Simulation summary

V-Rh compound V$_2$Rh$_3$ in Immm, no. 71 by vdW-DF-cx => density of states within about 0.2 eV of the Fermi level 1.068 states/eV per atom
LaNiAl in C2/m by PBEsol => volume 20.2 Å³/atom
LiCuGa2Se4 in I-4, +0.75% uniaxial strain along [110] by HSE06 => calculated smallest direct gap 2.095 eV
ZnAl$_2$SiP$_4$ in I$\bar{4}$2m, no. 121, using the ZnGa$_2$SiP$_4$ cell parameters by MACE-MPA-0+D3(BJ) (machine-learned potential) (remark: without LO-TO splitting) => top optical phonon 452 cm-1
PbGe$_4$O$_9$ in C2, no. 5 by r²SCAN => lowest optical phonon at the zone centre (negative if imaginary) 52.89 cm⁻¹
ordered Ge$_{0.25}$Si$_{0.75}$ in P$\bar{4}$m2, no. 115, uniaxial [100] strain of +1.6% by r2SCANh => calculated smallest direct gap 1.062 eV
HfZrSnS$_6$ (hafnium zirconium tin sulfide) in Cm, no. 8 by SevenNet-l3i5+D3(BJ) (machine-learned potential) => energy of formation -1.28 eV/atom
SrCa2Ga3 in P4/mmm by HSE06 => bulk modulus 35 GPa
YZrB$_4$ (yttrium zirconium boride) in P6/mmm, no. 191 by mBEEF => volume 11.0 Å³/atom
Zr-Cu-Zn compound Zr$_3$CuZn$_2$ in P4mm, no. 99 by MACE-MPA-0 (machine-learned potential) => energy of formation -0.18 eV/atom
hexagonal HfB$_2$ by r²SCAN => volume 9.9 Å³/atom; vs measured: volume 9.90 Å³/atom (diffraction)
Rh-Al compound Rh$_5$Al$_3$ in Cmmm, no. 65 by HSE06 => volume 13.4 Å³/atom
Nb$_2$WRuC$_4$ (niobium tungsten ruthenium carbide) in P3m1, no. 156 by PBEsol => bulk modulus 329 GPa
Be$_4$CdS$_5$ (beryllium cadmium sulfide) in I$\bar{4}$m2, no. 119 by r²SCAN => density 3.143 g/cm³, mean distance to the nearest neighbour 2.164 Å, lattice constant a 3.539 Å, lattice constant c 26.04 Å, mean distance from the Be site to its 4 nearest neighbours 2.130 Å
MgPb3Sn2S6 in P3m1, on the lattice of MgPb3Sn2Se6 by r²SCAN (remark: without LO-TO splitting) => top optical phonon 257 cm-1
Cr-Co compound CrCo$_4$ in I4/m, no. 87 by r²SCAN (remark: doubtful) => net moment 0.87 μB/atom
Nb-W compound Nb$_2$W$_5$ in R$\bar{3}$m, no. 166 by HSE06 => energy of formation -0.06 eV/atom
ordered CsCd$_{0.5}$Zn$_{0.5}$F$_3$ in Fm$\bar{3}$m, no. 225 by GAM => static permittivity 8.8
Nb2VCu2 in Fmmm by HSE06 => density of states within about 0.4 eV of the Fermi level 0.468 states/eV per atom
ordered YTe$_{0.5}$Se$_{0.5}$ in R3m, no. 160, uniaxial [11$\bar{2}$0] strain of -0.75% by LDA (remark: doubtful) => mean Fermi velocity 2.902 10⁵ m/s
ordered Hf$_{0.5}$Zr$_{0.5}$Ti$_4$Mn in P$\bar{1}$, no. 2 by PET-OMat-S (machine-learned potential) => shear modulus (Hill average) 53.29 GPa, Young's modulus (Hill average) 138.9 GPa, highest zone-centre vibration of the computed cell 277.8 cm⁻¹, energy of mixing from ZrTi4Mn and HfTi4Mn in the C2/m structure -0.091 meV/atom, Poisson's ratio (Hill average) 0.303, longitudinal speed of sound in a polycrystal 5.477 km/s
ordered SnPTe$_{0.5}$Se$_{0.5}$ in Imm2, no. 44 by HSE06 => density of states within about 0.2 eV of the Fermi level 0.338 states/eV per atom
CaNiRuGe$_2$ (calcium nickel ruthenium germanide) in I$\bar{4}$m2, no. 119 by HSE06 => volume 17.1 Å³/atom
GeSn3Te3Se in Amm2 by PBEsol => bulk modulus 42 GPa
RuNiGe$_2$ (ruthenium nickel germanide) in Fm$\bar{3}$m, no. 225 by LDA (VWN) => density of states within about 0.2 eV of the Fermi level 0.899 states/eV per atom, mean Fermi velocity 3.697 10⁵ m/s
Zr-Au-Zn compound ZrAuZn$_4$ in P6/mmm, no. 191, +1.6% (11$\bar{2}$0) biaxial strain, out-of-plane dimension fixed by PET-MAD-S 1.6 (machine-learned potential) (remark: without LO-TO splitting) => top optical phonon 222 cm-1
Nb3Cu in Pm-3n by mBEEF => volume 16.3 Å³/atom
VWGe (vanadium tungsten germanide) in P$\bar{6}$2m, no. 189 by PBEsol => density of states within about 0.2 eV of the Fermi level 0.614 states/eV per atom, shear modulus (Hill average) 78.27 GPa, Young's modulus (Hill average) 210.6 GPa, elastic constant C11 343.4 GPa, elastic constant C12 206.2 GPa, elastic constant C13 167.4 GPa
SrAl$_2$O$_4$ (strontium aluminum oxide) in Pnma, no. 62, external pressure of 5 GPa by HSE06 => calculated smallest direct gap 6.302 eV; vs measured: SrAl2O4 (P21) at ambient pressure: band gap 6.5 eV
ordered In$_{0.2}$Ga$_{0.6}$Al$_{0.2}$Sb in R3m, no. 160, +1% equibiaxial strain in (0001) by GAM => volume 33.3 Å³/atom
GeSi5 in I-4m2, -1% uniaxial strain along [110] by r²SCAN => volume 20.4 Å³/atom
TaVGe (tantalum vanadium germanide) in I4/mmm, no. 139 by r2SCAN+rVV10 => calculated band gap 0.00 eV